hybrid DFT (HSE06) run on KZnP (P-6m2, hexagonal), (11-20) surface, 12.1 Å thick finished: computed minimum direct energy gap = 1.859 eV
optPBE-vdW run on Ru2BiO6 (P-31m, trigonal), neutral Ru vacancy (V_Ru), 27-atom cell, chemical potentials of the pure elements (remark: doubtful: it includes the strain energy of another functional's geometry) finished: energy of formation = 3.1 eV
MACE-MPA-0 (machine-learned potential) run on BaCaGa (P4/nmm, tetragonal) finished: compression modulus = 22 GPa
DFT (r2SCAN) run on Zr3Pd4 (R-3, rhombohedral) finished: lattice parameter along the a axis = 12.56 Å, lattice parameter c = 5.554 Å
DFT (PBEsol) run on SnC4Si7 (Cm) finished: volume = 14 A^3/atom
r2SCAN+SOC run on Pt8Au (I4/mmm, tetragonal), substitutional Pd on the Pt site (Pd_Pt) (next to 1 Au and 11 Pt), site fraction 1/24 finished: average DOS within approximately ±0.4 eV of the Fermi level = 1.283 states/eV per atom
r2SCAN0 run on chalcopyrite copper indium diselenide (I-42d, tetragonal), substitutional Bi on the In site (Bi_In), site fraction 1/8 finished: computed largest eigenvalue gap in the neighborhood of the Fermi level = 1.522 eV, computed energy gap between occupied and unoccupied states = 1.522 eV; vs lab value: undoped CuInSe2 (I-42d): band gap 1.0 eV
rev-vdW-DF2 run on Ge4TeSe3 (Pm-3m) finished: compression modulus = 58 GPa; vs lab value: Ge4TeSe3 (alloy, P63mc): bulk modulus 20 GPa (synchrotron powder XRD in a diamond anvil cell)